[DFT (PBE)] AgNO3 (R3m, no. 160): CBM effective mass = 0.95 m₀
[r2SCAN+D3(BJ)] CdHgTe2 (P-4m2): shear modulus (VRH average) = 13.79 GPa, polycrystalline Young's modulus (Hill) = 37.38 GPa, elastic constant C11 = 66.01 GPa, elastic constant C12 = 25.79 GPa, elastic constant C13 = 37.50 GPa
[MEAM (force field)] MnCo2 (P-3m1), -1% uniaxial strain along [1-100]: energy relative to the unstrained structure = 0.704 meV per atom, applied uniaxial stress (σ > 0 for tension) = -1.975 GPa
[r2SCAN meta-GGA] Li2Br3 (R-3c, no. 167) (remark: doubtful: it includes the strain energy of another functional's geometry): formation enthalpy = -1.31 eV per atom
[r2SCAN meta-GGA] Ba3Ti3O8 (C2/m, no. 12): average DOS within approximately ±0.4 eV of the Fermi level = 0.339 states/eV per atom, degree of spin polarisation around E_F = 38.73 %, maximum atom-resolved spin moment = 0.550 μ_B
[PET-OMat-S (machine-learned potential)] YScInN3 (P-3m1, no. 164), P-3m1 configuration, 33% heteroatomic pairs: isotropic aggregate V_S = 3.935 km/s, elastic-constant Debye temperature T_D = 552.6 K
[r2SCAN meta-GGA] SrCu2O3 (Cmmm, no. 65), -1.2% isotropic strain within the (010) plane: unit-cell parameter a = 3.885 Å, lattice parameter b = 11.60 Å, unit-cell parameter c = 3.472 Å, density = 5.575 g/cm3, avg. NN distance r_NN = 2.023 Å, shortest Sr–X distance (X in the first shell) = 2.605 Å [experiment: SrCu2O3 (Cmmm): a = 3.93 Å (290 K, powder X-ray diffraction, on the paper's own axes)]
[PET-OMAD-S (machine-learned potential)] Pb2ZnS2Se (P3m1): mean atomic volume = 22.9 A^3/atom
[rev-vdW-DF2] PtPdGeSi (Pmn21, no. 31): N(E_F) = 0.288 states/eV per atom
[DFT (PBEsol)] KLaZr2O6 (P4/mmm, no. 123), pressure: 5 GPa: mean atomic volume = 13.5 A^3/atom
[DFT (PBEsol)] ordered Ti0.5Hf0.5O2 (Cmmm, no. 65), +1.6% (001) biaxial strain, out-of-plane dimension fixed: CBM effective mass = 0.99 m₀
[DFT (PBEsol)] SrPbHf2O6 (Amm2, no. 38), cell parameters taken from CaPbHf2O6: avg. NN distance r_NN = 2.131 Å, ⟨d⟩ from the Sr site to its 8 NNs = 2.736 Å
[DFT (PBEsol)] Nb2CB (R-3m, no. 166): average DOS within approximately ±0.2 eV of the Fermi level = 0.402 states/eV per atom, mean Fermi velocity ⟨v_F⟩ = 4.958 10⁵ m/s
[DFT (PBE)] Al2Cu (P4/mmm, no. 123): mean atomic volume = 16.3 A^3/atom [experiment: Al2Cu (I4/mcm): volume 14.96 Å³/atom (diffraction)]
[bond-order (force field)] ordered Cd0.75Zn0.25Te (Cm, no. 8), -1.5% isotropic strain within the (001) plane: energy relative to the unstrained structure = 3.029 meV per atom, direction-averaged in-plane stress σ_ip (positive for tension) = -1.011 GPa
[DFT (PBE)] CSi9 (I-4, no. 82): lowest optical phonon frequency at Γ (imaginary shown as negative) = 186.2 cm-1
[MACE-MPA-0 (machine-learned potential)] NiPtCd2Al8 (P2/m), -0.75% biaxial strain in the (001) plane: mean atomic volume = 18.4 A^3/atom
[DFT (PBEsol)] Mg2SO (P4/mmm, no. 123), +1% isotropic strain within the (001) plane: unit-cell parameter a = 3.435 Å, unit-cell parameter c = 4.732 Å, density = 2.874 g/cm3, avg. NN distance r_NN = 2.366 Å, shortest S–X distance (X in the first shell) = 2.366 Å, longest S bond length in the first coordination shell = 2.429 Å
[BLYP] VN (P63/mmc), at 9 GPa: mean atomic volume = 8.8 A^3/atom [experiment: VN (Fm-3m) at ambient pressure: volume 8.77 Å³/atom (diffraction)]
[r2SCAN meta-GGA] KFeSe2 (C2/c) (remark: not the ground state): magnetic moment = 0.75 μB/atom
[DFT (PBEsol)] rutile MoO2 (P42/mnm) (remark: doubtful): average DOS within approximately ±0.2 eV of the Fermi level = 0.437 states/eV per atom, degree of spin polarisation around E_F = 40.69 %
[PET-MAD-S 1.6 (machine-learned potential)] ordered Ga0.75Al0.25As (R3m, no. 160), under uniaxial strain of +1% in the [1-100] direction: energy relative to the unstrained structure = 0.776 meV per atom, applied uniaxial stress (σ > 0 for tension) = 1.069 GPa
[HSE06 hybrid DFT] ordered CdS0.5Se0.5 (P3m1, no. 156): calculated bandgap = 1.77 eV
[PET-MAD-S 1.6+D3(BJ) (machine-learned potential)] HBr phase III (Cmc21): mean atomic volume = 22.5 A^3/atom [experiment: volume 23.36 Å³/atom (diffraction)]
[HSE06 hybrid DFT] MoS2, sheet: calculated direct gap E_g,dir = 2.316 eV
[DFT (PBE)] Cd2HgZnTe4 (P3m1, no. 156): shear modulus (VRH average) = 14.09 GPa, polycrystalline Young's modulus (Hill) = 37.42 GPa, elastic constant C11 = 55.02 GPa, elastic constant C12 = 28.43 GPa, elastic constant C13 = 22.65 GPa
[DFT (PBEsol)] CoCu3 (Cmmm, no. 65), -1.5% isotropic strain within the (001) plane: unit-cell parameter a = 4.966 Å, lattice parameter b = 7.076 Å, unit-cell parameter c = 2.473 Å, density = 9.536 g/cm3, avg. NN distance r_NN = 2.473 Å, shortest Cu–X distance (X in the first shell) = 2.473 Å
[DFT (PBEsol)] SrRuN2 (P4/nmm): average DOS within approximately ±0.2 eV of the Fermi level = 0.617 states/eV per atom
[DFT (PBEsol)] Ga3Al3N5P (Cm, no. 8), +1.5% isotropic strain within the (001) plane: unit-cell parameter a = 12.31 Å, lattice parameter b = 3.304 Å, unit-cell parameter c = 7.638 Å, density = 4.339 g/cm3, avg. NN distance r_NN = 1.952 Å, shortest Al–X distance (X in the first shell) = 1.854 Å
[PET-OMAD-S (machine-learned potential)] In3Ga4N7 (R3m, no. 160): shear modulus (VRH average) = 69.87 GPa, polycrystalline Young's modulus (Hill) = 181.8 GPa, elastic constant C11 = 257.4 GPa, elastic constant C12 = 99.42 GPa, elastic constant C13 = 85.96 GPa, elastic constant C33 = 315.8 GPa
[DFT (PBE)] CaCu5-type LaCo5: magnetic moment = 1.15 μB/atom [experiment: saturation moment per atom 1.21 μB]
[DFT (PBE)] Ge3Sc2Se3Te3 (C2/m, no. 12), pressure: 0.5 GPa: mean atomic volume = 26.0 A^3/atom